DFT results

SCAN+rVV10 gives CsNa2As (Fm-3m) a volume of 27.9 Å³/atom.

HSE06 hybrid DFT predicts that CsCl-type YAg has a volume of 24.2 Å³/atom. Experiment gives it a volume of 23.52 Å³/atom (diffraction).

r2SCAN+SOC predicts that TiNb2RuN4 (P-3m1) has a volume of 10.4 Å³/atom.

PET-OMAD-S (machine-learned potential) predicts that rock-salt AgCl (Fm-3m) has a volume of 20.2 Å³/atom. Experiment gives AgCl (Fm-3m) a volume of 21.33 Å³/atom (diffraction).

PET-OMat-S (machine-learned potential) gives TiAlRu2 (C2/m) a volume of 14.1 Å³/atom.

DFT (PBEsol) gives wurtzite cadmium(II) selenide a volume of 28.1 Å³/atom. Measurements on it find a volume of 28.05 Å³/atom (diffraction).

PET-MAD-S 1.6 (machine-learned potential) predicts that Ni2In-type dimagnesium stannide (P63/mmc) has a volume of 23.3 Å³/atom. Experimentally, Mg2Sn (Fm-3m) has a volume of 25.80 Å³/atom (diffraction).

HSE06 hybrid DFT gives NaLi2Se2S7 (Imm2) a volume of 21.7 Å³/atom.

r2SCAN meta-GGA gives BaCaGe2O6 (Fm-3m) a volume of 11.2 Å³/atom.

HSE06 hybrid DFT predicts that SrCr2Sb2 (P-3m1) has a volume of 28.3 Å³/atom.

PET-OMat-S (machine-learned potential) gives Ga3In2Bi5 (I-4m2) (+1.6% biaxial strain in the (100) plane) a volume of 37.2 Å³/atom.

vdW-DF3-opt1 predicts that CdHgZn2Te2Se2 (P2) has a volume of 28.4 Å³/atom.

r2SCAN meta-GGA gives NbRuSb half-Heusler a volume of 19.5 Å³/atom.

HSEsol gives niobium diphosphide (Immm) a volume of 15.7 Å³/atom.

MS-PBEl gives hcp Ru (P63/mmc) a volume of 13.4 Å³/atom. Measurements on it find a volume of 13.55 Å³/atom (diffraction).

HSE06 hybrid DFT gives Pb3HgSe2Te2 (P3m1) a volume of 40.2 Å³/atom.